Crystal & Symmetry & System & Functional & Remark & Result & experiment \\
\hline
α-NaVO3 & C2/c & - & r²SCAN & - & density 2.93 g/cm³; cohesive energy 5.36 eV/atom & density = 2.91 g/cm³ (α, monoclinic, single crystal, calculated from measured cell, X-ray density) \\
VOF (vanadium(III) oxyfluoride) & P2₁/c, no. 14 & - & r²SCAN & - & formation energy -2.93 eV per atom & - \\
La2Ru2Be3 & P-3m1 & - & r2SCAN+rVV10 & - & volume 19.2 Å³ per atom & - \\
Fe₂Si₂O₉H₄ & P1, no. 1 & - & r2SCAN+U & - & density 3.00 g/cm³; energy above competing phases 32 meV/atom & - \\
ThOsI & P4/nmm & - & r2SCAN+rVV10 & the magnetic order is undecided & magnetic moment 0.04 μB per atom & - \\
Ca₂SrSiH₂ & Pnma, no. 62 & - & r²SCAN & - & magnetic moment 0.00 μB per atom & - \\
LuAgIn & P-62m & - & r²SCAN & - & magnetic moment 0.00 μB per atom & - \\
Lu2NpSc2Pt5 & Cmcm & - & r²SCAN & - & formation energy -1.27 eV per atom & - \\
TlRbSe₂ & I4/mcm, no. 140 & - & r2SCAN+rVV10 & - & volume 30.5 Å³ per atom & - \\
Ni₃I₂O₁₂ & P-3, no. 147 & - & r2SCAN+U & - & largest atomic moment 1.72 μB; magnetisation 0.00 T; lead of parallel spins over the best other order -1 meV per magnetic atom & - \\
MoCdNaF₆ & P321, no. 150 & - & r2SCAN+U & the magnetic order is undecided & largest atomic moment 1.76 μB; magnetisation 0.09 T; lead of parallel spins over the best other order 0.0 meV per magnetic atom & - \\
CaSiF₆ (calcium fluosilicate) & R-3, no. 148 & - & HSE & - & computed band gap 9.72 eV & - \\
ScTi2Al7 & Cmmm & - & r²SCAN & - & bulk modulus 107 GPa & - \\
perovskite GaSmO₃ & - & - & GGA-PBE & 4f moments left out & magnetic moment 0.00 μB per atom & - \\
VI₂ (vanadium(II) iodide) & Pbcn, no. 60 & - & r2SCAN+U+rVV10 & - & computed least direct gap 2.19 eV & - \\
hexagonal chromium disilicide & - & - & r²SCAN & - & volume 11.6 Å³ per atom & volume = 12.02 Å³/atom (diffraction) \\
Ni₂MnMgSi₂ & P2₁/m, no. 11 & - & r²SCAN & - & density 5.31 g/cm³; energy above competing phases 24 meV/atom; cohesive energy 4.39 eV/atom; states at Fermi level 0.32 per eV per atom & - \\
rock salt lead monoselenide & Fm-3m, no. 225 & - & r²SCAN & - & density 8.06 g/cm³; energy above competing phases -370 meV/atom; cohesive energy 3.35 eV/atom & density = 8.3 g/cm³ (rock salt, 300 K), cohesive energy = 523 kJ/mol (heats of formation) \\
CaSb₂O₄ & R-3m, no. 166 & - & HSE & - & computed least direct gap 3.27 eV & - \\
SnPdZr & P6₃mc, no. 186 & - & HSE & - & computed band gap 0.00 eV & - \\
cubic perovskite strontium metagermanate & - & - & TASK & - & computed excess of the least direct gap over the band gap in TASK 0.80 eV & - \\
Sc₂O₃ (scandium sesquioxide) & R-3c, no. 167 & without spin polarization & r²SCAN & - & computed least direct gap 4.86 eV & Sc2O3 (Ia-3): band gap = 5.7 eV \\
BiTl₃Te₃ & Cc, no. 9 & - & HSE & - & computed band gap 0.58 eV & - \\
FeN (iron mononitride) & P6₃mc, no. 186 & - & r²SCAN & - & density 5.24 g/cm³; cohesive energy 4.85 eV/atom & - \\
Li5PtO6 & C2/m & - & r²SCAN & - & magnetic moment 0.00 μB per atom & - \\
FeRb₃O₃ & P2₁/m, no. 11 & - & r²SCAN & - & magnetic moment 0.00 μB per atom & - \\
PdAgNa₅F₈ & Immm, no. 71 & - & r²SCAN & - & volume 13.3 Å³ per atom & - \\
B₂O₃ (diboron trioxide) & Pbcn, no. 60 & - & r²SCAN & - & magnetic moment 0.00 μB per atom & - \\
FeTeCl7 & R3m & - & GGA-PBE & - & volume 38.4 Å³ per atom & FeTeCl7 (P1): volume = 29.35 Å³/atom (diffraction) \\
HgTi₂C & P6₃/mmc, no. 194 & - & r²SCAN & - & volume 14.7 Å³ per atom & - \\
Ir₄EuLa & F-43m, no. 216 & - & r²SCAN & - & largest atomic moment 6.68 μB; magnetisation 0.65 T; size of the spin polarisation at Fermi level 65 %; lead of parallel spins over the best other order 21 meV per magnetic atom & - \\
MnCr₃B₂ & Fdd2, no. 43 & - & r²SCAN & - & shear modulus 195.3 GPa; Young's modulus 457 GPa & - \\